{"formula": "HgLiRb2F6", "sg": "Fm-3m", "xc": "r2SCAN", "current spin polarisation (positive for majority spin) [%]": -100, "ωp,min over all directions [eV]": 1.04, "largest principal value of the plasma frequency tensor [eV]": 1.04, "ρλ product [10⁻¹⁶ Ω m²]": 58.7, "product of bulk resistivity and mean free path along the most favourable axis [10⁻¹⁶ Ω m²]": 58.7, "product of bulk resistivity and mean free path along the least favourable axis [10⁻¹⁶ Ω m²]": 58.7}
{"formula": "AlHfSi", "sg": "Cmcm", "xc": "r2SCAN", "average volume per atom [Å3/atom]": 16.9}
{"formula": "Al4NiCaGe2 (10-17)", "sg": "R-3m", "case": "no spin", "xc": "r2SCAN", "specific surface energy [J m⁻²]": 1.16}
{"formula": "TiHfGeO6", "sg": "P2_1/c", "xc": "r2SCAN", "crystallographic density Dx [g/cc]": 7.18, "energy relative to competing phases [meV per atom]": 34, "crystal binding energy relative to isolated atoms [eV per atom]": 6.51}
{"formula": "InSiSe3", "sg": "C2/m", "xc": "r2SCAN+rVV10", "bulk modulus B [GPa]": 33}
{"formula": "Rh2BeO4", "sg": "Fd-3m", "xc": "DD-r2SCANH with spin-orbit coupling", "calculated Eg [eV]": 2.91}
{"formula": "CuGe", "sg": "Cmcm", "xc": "r2SCAN", "net magnetic moment μ [μ_B/atom]": 0.00}
{"formula": "Mg12LuLiSe13S", "sg": "P3m1", "case": "gap: G0W0, wavelength: 589, thickness: 500", "xc": "r2SCAN with independent particles and G0W0's gap, where absorption reaches 1 per μm", "remark": "by direct transitions alone, 0.90 eV above the indirect gap", "E(α = 1 μm⁻¹) [eV]": 2.49}
{"formula": "ZnBe3Te4", "sg": "P-43m", "xc": "Boltzmann equation in r2SCAN", "ratio of coherence conductivity κc to total lattice thermal conductivity κL at 300 K (BTE with the r2SCAN functional) [%]": 0.72, "max/min LTC anisotropy at 300 K (DFT-r2SCAN + BTE)": 1.00, "worst-direction phonon thermal conductivity kph at 300 K (Boltzmann transport, r2SCAN) [W/mK]": 24.36, "average relative linewidth ⟨Γ/ω⟩ at 300 K from the r2SCAN phonon Boltzmann equation [%]": 0.46, "mean κ_lat at T = 300 K obtained by solving the phonon Boltzmann equation with r2SCAN force constants [W/mK]": 24.36, "mean phonon thermal conductivity κph at 300 K and 20 nm grain size calculated with the r2SCAN functional [W/mK]": 4.3}
{"formula": "AlPbAsO6", "sg": "P312", "xc": "DD-r2SCANH with spin-orbit coupling", "calculated Eg [eV]": 2.52}
{"formula": "Y3O", "sg": "R-3c", "xc": "r2SCAN", "maximum local moment m_max [μ_B]": 0.15, "μ0M [T]": 0.00, "absolute value of the spin polarization at EF [%]": 0.00, "energy gain of the FM state over the most stable alternative spin configuration [meV per magnetic atom]": -7}
{"formula": "CuPd4O5", "sg": "C2/c", "xc": "r2SCAN+U", "modulus of rigidity (G) [GPa]": 40, "tensile modulus [GPa]": 112}
{"formula": "Bi2O2S", "sg": "Pnnm", "xc": "r2SCAN+rVV10", "calculated direct gap Eg^dir [eV]": 1.55}
{"formula": "Ag2InIrO4", "sg": "P-31m", "xc": "HSE06", "net magnetic moment μ [μ_B/atom]": 0.00}
{"formula": "SnCo2Ti2Te (102)", "sg": "I-42d", "case": "no spin", "xc": "r2SCAN+rVV10", "specific surface energy [J m⁻²]": 2.12}
{"formula": "Lu2PoS2", "sg": "Immm", "xc": "HSE06", "calculated direct gap Eg^dir [eV]": 2.40}
{"formula": "Al4La3O7", "sg": "I4/mmm", "xc": "r2SCAN", "net magnetic moment μ [μ_B/atom]": 0.00}
{"formula": "TlKF2", "sg": "P4/nmm", "xc": "rev-vdW-DF2", "average volume per atom [Å3/atom]": 20.6}
{"formula": "Ti2La3Ge4N11", "sg": "P4bm", "xc": "r2SCAN", "net magnetic moment μ [μ_B/atom]": 0.00}
{"formula": "Co5V3TiScLi3Ge5", "sg": "Cm", "xc": "r2SCAN+rVV10", "calculated Eg [eV]": 0.84}
{"formula": "Rh2O3(II)-type Al2O3", "xc": "r2SCAN", "calculated direct gap Eg^dir [eV]": 6.56, "observed": "Al2O3 (R-3c): band gap = 9.0 eV"}
{"formula": "SnS2", "sg": "Fd-3m", "xc": "HSE06", "calculated direct gap Eg^dir [eV]": 2.27, "crystallographic density Dx [g/cc]": 4.29, "energy relative to competing phases [meV per atom]": 10, "observed": "SnS2 (CdI2 type, P-3m1): smallest direct gap = 2.88 eV (single crystal, forbidden direct transitions, optical absorption); SnS2 (berndtite, P-3m1): density = 4.5 g/cm³ (synthetic)"}
{"formula": "AgBaO2", "sg": "P4/mmm", "xc": "r2SCAN", "bulk modulus B [GPa]": 96}
{"formula": "In3O4", "sg": "Fd-3m", "xc": "r2SCAN", "absolute reflectance anisotropy between polarizations at 633 nm [points]": 0, "⟨ε2^inter⟩ (λ = 800–2500 nm)": 2.0, "volume-normalized absorption cross-section of a small spherical particle in water, averaged over λ = 700–1350 nm [μm² per μm³]": 31.1, "volume-normalized absorption cross-section of a small spherical particle in water, averaged over λ = 400–700 nm [μm² per μm³]": 12.4}